Calculated properties

HgTe in P42/mnm by PBEsol+D3(BJ) (remark: without LO-TO splitting) -> highest zone-center phonon 152 cm-1 [measured: HgTe (zinc blende, F-43m): highest zone-centre phonon 116 cm⁻¹ (film, 1.5 K, resonant Raman scattering)]
Ba3SrCaO5 in Cm by HSE06 (remark: doubtful: the cell and its end members may not have kept one structure) -> energy of mixing from Sr4CaO5 and Ba4CaO5 in the I4/m structure 14.84 meV/atom
WPt3 in P4/mmm by LDA -> density of states within about 0.2 eV of the Fermi level 0.721 states/eV per atom, mean Fermi velocity 5.431 10⁵ m/s
Be4CdTe5 in I-4m2 by GGA-PBEsol -> hole mass (harmonic mean over directions) 0.313 m_e, shear modulus (Hill average) 31.53 GPa, Young's modulus (Hill average) 79.61 GPa, elastic constant C11 102.9 GPa, elastic constant C12 21.34 GPa
rock-salt BaO in Fm-3m, under biaxial strain of +0.5% in the (001) plane by r²SCAN -> energy relative to the unstrained cell 0.355 meV/atom, mean in-plane stress, positive in tension 0.705 GPa
Ti2TaMoNb2C6 in C2, under biaxial strain of -0.5% in the (001) plane by HSE06 -> density of states within about 0.4 eV of the Fermi level 0.252 states/eV per atom, energy relative to the unstrained cell 1.105 meV/atom, mean in-plane stress, positive in tension -3.429 GPa
Ba2As in Fm-3m by r²SCAN+D3(BJ) -> volume 39.5 Å³/atom [measured: Ba2As (I4/mmm): volume 38.07 Å³/atom (diffraction)]
SbS2 in C2 by DSH -> calculated band gap 1.62 eV